Computed values

DFT-r2SCAN run on K2NaMnF6 (space group #139) finished: net moment = 0.40 μB per atom
PBE+U run on Cs4CdNi3F12 (space group #166) finished: energy of formation = -2.66 eV per atom
DFT (LDA) run on wurtzite indium(III) arsenide, -2.4% biaxial strain parallel to (11-20) finished: strain normal to the (11-20) plane = 2.161 %
DFT-PBEsol run on InB2AlN4 (space group #156) finished: volume = 9.2 Å³ per atom
PW91 run on BeCd3S2Se2 (space group #156), +0.5% biaxial strain parallel to (11-20) finished: theoretical smallest direct gap = 0.858 eV
DFT-PBEsol run on SnSi7 (space group #38) (remark: doubtful: the gap is so narrow that the bands may be crossed or inverted) finished: theoretical smallest direct gap = 0.239 eV
DFT (LDA) run on CdHgZr2S6 (space group #155), +0.8% biaxial strain parallel to (0001) finished: mean electron mass = 0.38 electron masses
MACE-MPA-0 (machine-learned potential) run on NaTi2CAs (space group P4mm) finished: volume = 19.9 Å³ per atom
DFT-PBE run on Ca4ZnO5 (space group #87) finished: theoretical smallest direct gap = 3.047 eV
DFT-r2SCAN run on Hf2TiO6 (space group P-3m1), on the lattice of Hf2ZrO6 finished: hole mass (harmonic mean over directions) = 0.703 m_e
DFT-PBE run on Co2ZrSi2 (space group #139) finished: volume = 13.5 Å³ per atom
PBEsol+D3(BJ) run on SrMg (space group #221) finished: volume = 33.3 Å³ per atom
DFT-PBE run on TaNbCo6 (space group #187), -1.5% [11-20] uniaxial strain finished: volume = 11.9 Å³ per atom
r²SCAN+rVV10 run on TaWCo4 (space group F-43m), spins ferromagnetic finished: density of states within about 0.2 eV of the Fermi level = 0.903 states/eV per atom, spin polarisation near the Fermi level = 2.67 %, largest spin moment on one atom = 1.642 μB
DFT-r2SCAN run on rock-salt cesium iodide, +3% biaxial strain parallel to (001) (remark: without LO-TO splitting) finished: top optical phonon = 67 cm⁻¹ [expt.: unstrained CsI (Pm-3m): highest zone-centre phonon = 63.71 cm⁻¹ (measured phonon dispersion)]
DFT-PBEsol run on InGaAl2O6 (space group R3), -1.5% biaxial strain in the (0001) plane finished: energy relative to the unstrained cell = 6.888 meV/atom, mean in-plane stress, positive in tension = -7.285 GPa